{"compound": "YbReMnSb2", "space_group": "P3m1", "system": "at 2 GPa", "method": "PBE", "change in volume [%]": -2.634}
{"compound": "sodium hydroxide", "space_group": "#160", "system": "sheared by +1.5% between the [0001] and [11-20] axes", "method": "AM05", "calculated smallest direct gap [eV]": 3.405}
{"compound": "calcite-type vanadium borate", "method": "PBE+U", "lattice constant a [Å]": 4.687, "lattice constant c [Å]": 14.84, "experiment": "a = 4.573, c = 14.32 Å (diffraction)"}
{"compound": "HfZr3C4", "space_group": "Pm-3m", "method": "r2SCAN", "density of states within about 0.2 eV of the Fermi level [states/eV per atom]": 0.123}
{"compound": "W2MoGe3Si3", "space_group": "#8", "system": "-0.75% (001) biaxial strain", "method": "PBE", "longest distance from Si to its first shell of neighbours [Å]": 2.729, "strain normal to the (001) plane [%]": 0.291}
{"compound": "In", "space_group": "R-3m", "method": "PBE", "volume [Å³/atom]": 27.6, "experiment": "In (I4/mmm): volume 25.49 Å³/atom (diffraction)"}
{"compound": "AuLi5Cl6", "space_group": "#146", "method": "LDA", "calculated smallest direct gap [eV]": 2.955}
{"compound": "BaPbZr2O6", "space_group": "#123", "system": "under an applied pressure of 5 GPa", "method": "PET-OMat-S (machine-learned potential)", "volume [Å³/atom]": 14.5}
{"compound": "TiAg", "space_group": "#129", "method": "PBEsol", "density of states within about 0.2 eV of the Fermi level [states/eV per atom]": 0.562, "mean Fermi velocity [10⁵ m/s]": 4.157, "Drude plasma energy (mean over directions) [eV]": 4.064, "Drude plasma energy (in the basal plane) [eV]": 4.372, "Drude plasma energy (along c) [eV]": 3.366, "resistivity times mean free path, ρλ (mean over directions) [10⁻¹⁶ Ω m²]": 12.91}
{"compound": "Ba4Bi3", "space_group": "#220", "system": "+0.75% (111) biaxial strain", "method": "PBEsol", "energy relative to the unstrained cell [meV/atom]": 0.546, "mean in-plane stress, positive in tension [GPa]": 0.307}
{"compound": "AsGa2AlP4", "space_group": "P-4m2", "system": "on the lattice of InGa2AlP4", "method": "PBEsol", "density of states at the Fermi level [states/eV per atom]": 0.163}
{"compound": "ordered In0.5Al0.5As", "space_group": "#216", "method": "PBEsol", "calculated smallest direct gap [eV]": 0.575}
{"compound": "RbInTe2", "space_group": "I4/mcm", "method": "PBEsol", "mean electron effective mass [m_e]": 0.28}
{"compound": "W3Nb3Co7", "space_group": "#160", "method": "PBEsol", "density of states within about 0.4 eV of the Fermi level [states/eV per atom]": 1.193}
{"compound": "ordered In0.5Al0.5S0.75Se0.25", "space_group": "#6", "system": "-1.5% (010) biaxial strain", "method": "HSE06@PBE", "calculated band gap [eV]": 2.05}
{"compound": "ordered SrZr0.5Hf0.5O3", "space_group": "#123", "system": "constrained to the Sr2ZrTiO6 lattice", "method": "PBE", "mean electron effective mass [m_e]": 0.49}